Simulation summary

compound & symmetry & measured & functional & result \\
\hline
NTi$_3$Tl & Pm-3m, No. 221 & - & r²SCAN & modulus of rigidity 72 GPa; Young's modulus E 186 GPa \\
LaRuGa2 & Pnma & - & r²SCAN & mass per unit volume 7.92 g/cc; formation energy ΔE$_{cp}$ relative to the most competing phases -18 meV/atom; cohesive energy of the solid 4.62 eV/atom; D(E$_{F}$) 0.22 per eV per atom \\
UNiGa$_{5}$ & P4/mmm & volume 17.32 Å³/atom (diffraction) & r²SCAN & atomic volume 17.3 Å3/atom \\
KGaTe$_{2}$ & I4/mcm & - & r2SCAN+rVV10 & atomic volume 31.5 Å3/atom \\
geikielite (MgTiO$_{3}$) & R$\bar{3}$ & - & a fit to the RPA's screening (on r2SCAN's bands) & range-separation parameter μ 1.45 Å⁻¹ \\
TiPd$_{3}$Al & Cmcm & - & r²SCAN & atomic volume 14.8 Å3/atom \\
K$_{4}$As$_{2}$Se$_{5}$ & P2$_{1}$/c & - & r²SCAN & E$_{f}$ -0.96 eV/atom \\
FeO & I$\bar{4}$m2 & FeO (Fm-3m): density 6 g/cm³ (300 K) & r2SCAN+U & mass per unit volume 4.98 g/cc; formation energy ΔE$_{cp}$ relative to the most competing phases 69 meV/atom \\